NiPbH6 in R-3m, +1.2% biaxial strain in the (10-10) plane
functional: TPSSh
calculated minimum vertical band gap: 3.109 eV

Cl6CsKNaY in F-43m, with the lattice vectors of CsRbNaYCl6
functional: DFT (r2SCAN)
calculated minimum vertical band gap: 5.674 eV

Ag2Ba2InS2Se4Y in C2/m, -0.75% [100] uniaxial strain
functional: mBEEF
calculated minimum vertical band gap: 1.050 eV

Sn2HfPbO6 in P4mm
functional: QSGW
calculated minimum vertical band gap: 4.219 eV

barium silicide in P4332
functional: rSCAN
remark: doubtful: the gap is so narrow that the bands may be crossed or inverted
calculated minimum vertical band gap: 0.116 eV
measured: BaSi2 (Pnma): smallest direct gap 1.39 eV (film, 500 nm, 295 K, direct absorption edge from photocurrent spectrum)

CaO2Zn in Pmmn, +2.4% isotropic strain within the (001) plane
functional: WC
calculated minimum vertical band gap: 2.684 eV

C2GeO4 in C2/c
functional: rev-vdW-DF2
calculated minimum vertical band gap: 2.596 eV

rhombohedral dibismuth tritelluride
functional: HISS
calculated minimum vertical band gap: 0.939 eV
hole effective mass (harmonic mean over directions): 0.153 m₀
measured: smallest direct gap 0.18 eV, hole mass 0.21 m_e (300 K)

Cd3PbSeTe3 in P3m1, with the lattice vectors of Cd3HgSeTe3
functional: DFT (LDA)
calculated minimum vertical band gap: 0.759 eV

Cs4Ca2Cl4IBr3 in Amm2
functional: RS-DDH
calculated minimum vertical band gap: 6.869 eV

ordered Zr0.75Hf0.25O2 in Pmm2, applied [100]–[010] shear of +1.5%
functional: DFT (LDA)
calculated minimum vertical band gap: 4.090 eV

CdI6Mg2 in C2/m, at p = 4 GPa
functional: DSH
calculated minimum vertical band gap: 4.044 eV

Rb2In2As2O in C2/m
functional: DFT (LDA)
calculated minimum vertical band gap: 0.605 eV

HfK2Li2S4 in C2/m, applied [010]–[001] shear of +1.12%
functional: DD-RSH-CAM
calculated minimum vertical band gap: 3.214 eV

Hg2MgTe6Zn3 in Pmm2, at p = 1 GPa
functional: HLE17
calculated minimum vertical band gap: 1.117 eV

wolframite indium orthotantalate, (010) biaxial strain, ε∥ = +2%, ε⊥ = 0
functional: DFT (PBEsol)
calculated minimum vertical band gap: 3.495 eV